Within DFT-r2SCAN, cubic LiMgRhSi [F4̄3m] is found to have a net magnetic moment of 0.00 μB/atom.
wurtzite BeTe [P63mc] was studied in DFT-HSE06, where its computed band gap equals 2.89 eV. Measurements on BeTe (zincblende, F-43m) find a band gap of 2.7 eV.